{"compound": "WMoO4", "space_group": "P-6m2, #187", "system": "neutral v_{Mo} center, 24-atom supercell, elemental reference states", "method": "DFT (LDA)", "remark": "doubtful: it includes the strain energy of another functional's geometry", "defect formation energy [eV]": 6.8}
{"compound": "MoSi2-type AlAu2", "space_group": "I4/mmm", "system": "(001) surface, 17.5 Å film", "method": "DFT-PBEsol", "mean distance to the nearest neighbour [Å]": 2.725, "shortest distance between two atoms [Å]": 2.684}
{"compound": "Ti3MoCN", "space_group": "Imm2, #44", "system": "(0 1 0) facet, 6.3 Å slab", "method": "DFT (LDA)", "work function [eV]": 3.8}
{"compound": "SnGe", "space_group": "P-6m2, #187", "system": "(0001) facet, 21.1 Å slab, dangling bonds saturated with H", "method": "DFT-PBE", "work function [eV]": 4.3}
{"compound": "Al5GaN6", "space_group": "P31m, #157", "system": "C_{N} center (site 2 of 3), doped with 16.7% carbon", "method": "DFT-PBEsol", "net spin moment of the cell [μB]": 1, "largest spin moment on one atom [μB]": 0.515}
{"compound": "lautite (CuAsS)", "method": "RPBE", "volume [Å³/atom]": 21, "observed": "volume 19.35 Å³/atom (298 K, diffraction)"}
{"compound": "L12 Pt3Zn", "space_group": "Pm-3m, #221", "system": "(1 1 1) facet, 8.9 Å slab", "method": "DFT (LDA)", "surface energy [J/m2]": 1.9}
{"compound": "Ti2NbN3", "space_group": "Immm, #71", "system": "(0 0 1) facet, 18.2 Å slab", "method": "DFT-PBE", "work function [eV]": 3.4}
{"compound": "YMnAl", "system": "slab model of the (100) surface, around 10 Å in thickness, indices relative to the ordered structure's axes, outermost Al exchanged for As", "method": "DFT-PBEsol", "remark": "doubtful", "density of states within about 0.2 eV of the Fermi level [states/eV per atom]": 1.019, "spin polarisation near the Fermi level [%]": -6.34, "largest spin moment on one atom [μB]": 3.116}
{"compound": "WN", "space_group": "P63mc", "system": "(10-10) surface, 10.1 Å film", "method": "rev-vdW-DF2", "work function [eV]": 5.1, "observed": "WN (phase not stated): work function 5 eV"}
{"compound": "Sn3SiS8", "space_group": "C2/m", "method": "DFT (LDA)", "hole mass (harmonic mean over directions) [m_e]": 0.628}
{"compound": "Sr4BiSb", "space_group": "I4mm, #107", "system": "(1 0 0) facet, 10.0 Å slab", "method": "PET-OMat-S (machine-learned potential)", "surface energy [J/m2]": 0.3}
{"compound": "ThIr3B2", "space_group": "P6/mmm, #191", "system": "Fe_{Ir} center, on 1 of 18 sublattice sites", "method": "DFT (r2SCAN)", "substitution energy [eV]": 1.3}
{"compound": "TiAu3", "space_group": "I4/mmm, #139", "system": "(1 0 0) facet, 4.3 Å slab", "method": "DFT-PBE", "work function [eV]": 4.9}
{"compound": "PdAu", "space_group": "R-3m", "system": "neutral Au vacancy, 32-atom cell", "method": "DFT-PBE", "remark": "doubtful", "density of states within about 0.4 eV of the Fermi level [states/eV per atom]": 0.729}
{"compound": "fcc Li", "method": "revPBE", "volume [Å³/atom]": 21, "observed": "volume 21.35 Å³/atom (diffraction)"}
{"compound": "Ru5Pt", "space_group": "Pmmn, #59", "method": "DFT-PBEsol", "elastic Debye temperature [K]": 490.8}
{"compound": "Pd2Pt2SiGe3", "space_group": "I4mm, #107", "method": "DFT (r2SCAN)", "volume [Å³/atom]": 16}
{"compound": "MgPd6Au", "space_group": "P4/mmm, #123", "system": "Ni_{Pd} center (next to 4 Au and 8 Pd), on 1 of 24 sublattice sites", "method": "DFT-PBEsol", "density of states within about 0.4 eV of the Fermi level [states/eV per atom]": 0.916, "spin polarisation near the Fermi level [%]": -6.80, "net spin moment of the cell [μB]": 1.319, "largest spin moment on one atom [μB]": 0.524}
{"compound": "Ta2GeSi3", "space_group": "Amm2, #38", "system": "(0 1 0) facet, 9.3 Å slab", "method": "DFT-PBEsol", "density of states within about 0.2 eV of the Fermi level [states/eV per atom]": 0.634}
{"compound": "Fe3PtNi8", "space_group": "Pmmm, #47", "system": "Co_{Ni} center (site 1 of 5), doped with 3.12% cobalt", "method": "DFT-PBEsol", "lattice constant a [Å]": 3.551, "lattice constant b [Å]": 3.542, "lattice constant c [Å]": 10.56, "mean distance from the doped site to its 12 nearest neighbours [Å]": 2.475, "change in volume per atom [%]": 0.053}
{"compound": "cubic AlN", "space_group": "F-43m, #216", "system": "(1 1 0) facet, 10.9 Å slab", "method": "MACE-MPA-0 (machine-learned potential)", "surface energy [J/m2]": 2.2}
{"compound": "Ca3MgF8", "space_group": "Pm-3m, #221", "method": "HSE06@PBE", "calculated band gap [eV]": 8.7}
{"compound": "PtNiGeSi", "space_group": "Pmn2_1, #31", "method": "RPBE", "density of states within about 0.2 eV of the Fermi level [states/eV per atom]": 0.267}